rhombohedral LaOF (R-3m): theory against experiment

Formation energy
- calculated, HSE06+D3: -4.06 eV/atom
- calculated, PBEsol: -3.902 eV/atom
- calculated, optB86b-vdW: -3.919 eV/atom
- calculated, HSE06: -4.006 eV/atom
- calculated, r2SCAN+rVV10: -4.202 eV/atom
- calculated, PBEsol+D3(BJ): -3.998 eV/atom
- calculated, WC: -4.007 eV/atom
- calculated, SevenNet-0 (machine-learned potential): -3.885 eV/atom
- calculated, BLYP: -4.108 eV/atom
- calculated, PBE: -3.84 eV/atom
- calculated, vdW-DF3-opt2: -4.044 eV/atom
- calculated, r2SCAN: -4.158 eV/atom
- expt.: -1211 kJ/mol, or -4.184 eV/atom (formation enthalpy, powder, 298 K, oxide melt drop solution calorimetry)

Volume
- calculated, rev-vdW-DF2: 16.14 Å³/atom
- calculated, PET-OMAD-S (machine-learned potential): 16.34 Å³/atom
- calculated, PBE: 16.21 Å³/atom
- calculated, r2SCAN+D3(BJ): 15.75 Å³/atom
- calculated, CHGNet 0.3.0+D3(BJ) (machine-learned potential): 15.83 Å³/atom
- calculated, r2SCAN+rVV10: 15.78 Å³/atom
- calculated, r2SCAN: 15.95 Å³/atom
- calculated, PBEsol: 15.52 Å³/atom
- calculated, SevenNet-0 (machine-learned potential): 16.17 Å³/atom
- calculated, HSE06+D3: 15.48 Å³/atom
- calculated, PBEsol+D3(BJ): 15.38 Å³/atom
- calculated, optB86b-vdW: 16.68 Å³/atom
- calculated, HSE06: 15.89 Å³/atom
- calculated, rVV10: 16.25 Å³/atom
- expt.: 15.96 Å³/atom (diffraction)

Lattice constant a
- calculated, rVV10: 4.076 Å
- calculated, PBE: 4.062 Å
- calculated, r2SCAN: 4.049 Å
- calculated, PBEsol: 4.011 Å
- expt.: 4.051 Å (β)

Lattice constant c
- calculated, r2SCAN: 20.22 Å
- calculated, rVV10: 20.34 Å
- calculated, PBE: 20.35 Å
- calculated, PBEsol: 20.05 Å
- expt.: 20.21 Å (rhombohedral, hexagonal axes)
- expt.: 20.212 Å (diffraction)